compound & space group & system & expt. & theory & remark & result \\
\hline
InAsO4 & Pbcn & (010) surface & - & band alignment in G0W0 (on r2SCAN's bands) & - & IP (G0W0) 10.18 eV; EA (G0W0, most stable surface) 5.98 eV \\
tetragonal TiW₈ & I4/mmm & dilute Cu solute & - & r²SCAN & - & enthalpy of solution of Cu 1.78 eV; E_sol(Cu) at the solubility limit 1.80 eV; ΔV per Cu atom -2.3 Å³; change in heat of solution ΔH_sol on going from the elemental reference to saturation 0.02 eV \\
Zn16Hf15WO48 & R3 & - & - & HSE & - & calculated SOC-corrected band gap 1.75 eV; mass density 8.39 g/cm3; ΔE vs. competing phases 87 meV/atom \\
rhombohedral Co₃SSe & R3 & - & - & r²SCAN & - & volume 15.2 A^3/atom \\
trigonal As₈Si₂₄Tl & P3̄m1 & - & - & r²SCAN & - & volume 23.7 A^3/atom \\
triclinic Cl₅La₅O₁₃ThW₂(100) slab & P1̄ & - & - & r2SCAN+rVV10 & - & surface energy 0.62 J m-2 \\
alpha-O₅SV & - & - & - & r2SCAN+U+rVV10 & the magnetic order is undecided & maximum on-site magnetic moment 0.73 μ_B; magnetization 0.15 T; energy of the lowest non-ferromagnetic order relative to the ferromagnetic state 0.0 meV per magnetic atom \\
orthorhombic SbTe₂Zn₃(100) slab & Cmc2₁ & - & - & r2SCAN+rVV10 & - & E_vac − EF 5.10 eV \\
rhombohedral NaNi₄O₁₅Sr₆ & R32 & - & - & HSE & - & calculated energy band gap 0.00 eV \\
TaNiPd4Au4 & C2/m & - & - & r²SCAN & - & mass density 15.34 g/cm3; ΔE vs. competing phases 47 meV/atom; atomization energy per atom 4.48 eV atom⁻¹; density of states at the Fermi level 0.42 per eV per atom \\
AcH2 & Fm-3m & no spin & AcH2 (CaF2 type, Fm-3m): density 8.35 g/cm³ (hydrogen content uncertain, AcH2+x, X-ray diffraction) & r2SCAN+rVV10 & - & mass density 7.42 g/cm3; atomization energy per atom 3.54 eV atom⁻¹; density of states at the Fermi level 0.285 per eV per atom \\
hexagonal Si₄Th₅(101̄0) slab & P6/mmm & - & - & r²SCAN & - & surface energy 1.37 J m-2 \\
orthorhombic Ba₃O₄Pt & Cmm2 & - & - & the study of doping limits (r2SCAN, against HSE06's band edges) & - & VBM-referenced Fermi energy at the hole-doping limit -0.65 eV; n-type doping limit below the conduction band minimum 0.71 eV \\
MgInI3 & R-3 & - & - & HSE06+D3 & - & net spin moment 0.00 μ_B/atom \\
orthorhombic CuNb₂O₆ & I222 & - & - & r2SCAN+U & - & shear modulus of elasticity 82 GPa; Young's modulus (Y) 213 GPa \\
orthorhombic CHfO₃₂Sc₇V₇ & Fmm2 & - & - & HSE & - & net spin moment 0.00 μ_B/atom \\
hexagonal Ga₃Mo₆N₄ & P6̄m2 & - & - & r²SCAN & - & formation energy from the elements -0.34 eV atom⁻¹ \\
tetragonal NbO₃Ti₂ & P4/mmm & - & - & r²SCAN & - & formation energy from the elements -2.54 eV atom⁻¹ \\
orthorhombic ordered In₀.₅GaAl₀.₅O₃ & Pna2₁ & - & - & r2SCAN+rVV10 & - & volume 10.6 A^3/atom \\
In2Ti6N7 & P63/mmc & - & - & r²SCAN & - & volume 11.5 A^3/atom \\
tetragonal N₂SbU₂ & I4/mmm & - & volume 18.67 Å³/atom (diffraction) & r²SCAN & - & volume 18.8 A^3/atom \\
orthorhombic Ce₇O₂₄Pa₂Pt₂Y₂(132) slab & Imm2 & - & - & r²SCAN & with the H2O split & H₂O adsorption energy at a metal or metalloid cation site -1.97 eV; adsorption energy difference (H₂O minus NH₃) at a metal or metalloid cation site 0.42 eV \\
Hg8Ir8O27 & P-4m2 & - & - & r²SCAN & - & calculated energy band gap 0.00 eV \\
tetragonal Ga₅GeNb₂ & P4̄m2 & - & - & r²SCAN & - & shear modulus of elasticity 59 GPa; Young's modulus (Y) 153 GPa \\
full-Heusler GaRu₂Ta & - & - & - & r2SCAN+rVV10 & - & formation energy from the elements -0.66 eV atom⁻¹ \\
triclinic AgAl₁₃Na₂Te₂₀ & P1 & - & - & r²SCAN & - & mass density 4.35 g/cm3; ΔE vs. competing phases 19 meV/atom; atomization energy per atom 3.30 eV atom⁻¹ \\
rhombohedral O₂₈Ti₅V₇ & R3 & - & - & r2SCAN+U & the magnetic order is undecided & net spin moment 0.03 μ_B/atom \\
monoclinic Fe₈Se₁₈Sn & P2₁/c & - & - & r2SCAN+rVV10 & - & mass density 7.12 g/cm3; ΔE vs. competing phases 42 meV/atom; atomization energy per atom 3.70 eV atom⁻¹ \\
high-temperature Ge₃Ru₂ & - & - & band gap 0.34 eV (tetragonal (high-temperature), high-temperature phase, from resistivity, resistivity vs temperature) & HSE & - & calculated energy band gap 0.78 eV \\
triclinic FO₄₇Sn₁₅TcZr₈(101) slab & P1 & - & - & r²SCAN & - & surface energy 1.17 J m-2 \\
orthorhombic Ge₄SiZr₄ & Pmmn & - & - & r²SCAN & - & shear modulus of elasticity 79 GPa; Young's modulus (Y) 196 GPa \\
trigonal ordered Ba₂AgAsSe₀.₅S₀.₅ & P3̄m1 & - & - & r2SCAN+rVV10 & - & net spin moment 0.00 μ_B/atom \\